Computed values

DFT-PBEsol predicts that Na3SbO4 (P-43n) (-1% biaxial strain in the (111) plane) has a mean atomic volume of 15.0 Å³/atom. When unstrained Na3SbO4 (P2/c) is measured, the volume is 12.21 Å³/atom (diffraction).